CHGNet 0.3.0 (machine-learned potential) run on AlB2-type NbB2 (space group P6/mmm) finished: C44 = 70.30 GPa, VRH Poisson's ratio = 0.417, polycrystalline longitudinal elastic wave velocity vl = 7.273 km/s, transverse wave speed cT in a polycrystalline solid = 2.739 km/s, Debye temperature from elastic wave velocities = 438.1 K; vs experimental value: Debye temperature = 617 K (calorimetric, low temperature, acoustic modes only convention, low-temperature heat capacity)
PET-MAD-S 1.6 (machine-learned potential) run on K2PbSnGeS4 (space group No. 8) finished: lowest ω_opt(Γ) (< 0 if imaginary) = 32.28 cm⁻¹
DFT-LDA run on Pt-Ag compound PtAg3 (space group No. 221), shear strain of +1.2% between the [001] and [110] directions finished: calculated bandgap = 0.0 eV
DFT (PBEsol) run on Zr-W compound Zr4W (space group No. 87) finished: C33 = 196.9 GPa, C44 = 38.96 GPa, VRH Poisson's ratio = 0.327, polycrystalline longitudinal elastic wave velocity vl = 4.287 km/s, transverse wave speed cT in a polycrystalline solid = 2.174 km/s, Debye temperature from elastic wave velocities = 264.3 K
HSE06 hybrid DFT run on Nb-Ru-Ag compound Nb4Ru5Ag (space group No. 12) finished: volume per atom = 16 Å³/atom
DFT (PBEsol) run on LuF3 (lutetium fluoride) (space group No. 221), -1.2% [001] uniaxial strain finished: E_strained − E_unstrained = 2.528 meV atom⁻¹, applied uniaxial stress (σ > 0 for tension) = -2.924 GPa
Stillinger-Weber (force field) run on ordered HgSe0.8Te0.2 (space group No. 160) finished: volume per atom = 29 Å³/atom
r2SCAN meta-GGA run on PtS (platinum sulfide) (space group No. 84) (remark: doubtful) finished: harmonic mean of the directional hole effective masses = 0.699 m_0
DFT (PBEsol) run on Pt-Pd-Ga compound PtPd2Ga (space group No. 123) finished: Debye temperature from elastic wave velocities = 298.4 K
revTPSS run on ZrTiVN3 (zirconium titanium vanadium nitride) (space group No. 156), (0001) biaxial strain, ε = +1.6% finished: electronic density of states near the Fermi level (within about 0.2 eV) = 0.537 states/eV per atom, E_strained − E_unstrained = 6.624 meV atom⁻¹, average in-plane normal stress (+ tensile, − compressive) = 6.765 GPa
r2SCAN meta-GGA run on WO3 (space group P21/c) finished: volume per atom = 13 Å³/atom; vs experimental value: WO3 (P4/nmm): volume = 13.83 Å³/atom (diffraction)
DFT (PBEsol) run on Cr3AlN2 (chromium aluminum nitride) (space group No. 194), lattice fixed to that of Ti3AlN2 finished: K0 = 56 GPa
BEEF-vdW run on AlB2-type CrB2, (0001) biaxial strain, ε∥ = +3%, ε⊥ = 0 finished: electronic density of states near the Fermi level (within about 0.2 eV) = 0.690 states/eV per atom, mean Fermi velocity ⟨vF⟩ = 2.831 10⁵ m/s, spin polarisation near the Fermi level = 54.82 %, highest spin magnetic moment among all atomic sites = 1.711 Bohr magnetons; vs experimental value: CrB2 (P6/mmm): ordered moment = 0.5 μB (for Cr, in a cycloidal order, by neutron scattering, on a very thin sample)
MACE-MPA-0 (machine-learned potential) run on Na4SnP2 (sodium tin phosphide) (space group No. 166) (remark: without LO-TO splitting) finished: highest Γ-point phonon frequency = 314 cm⁻¹
r2SCAN+D3(BJ) run on RbZnCO3F (space group P-6m2) finished: electron effective mass m* = 0.41 m_0
r2SCAN meta-GGA run on Ag2ZnSiSe2Te2 (space group No. 5), +1% [100] uniaxial strain finished: E_strained − E_unstrained = 0.342 meV atom⁻¹, applied uniaxial stress (σ > 0 for tension) = 0.425 GPa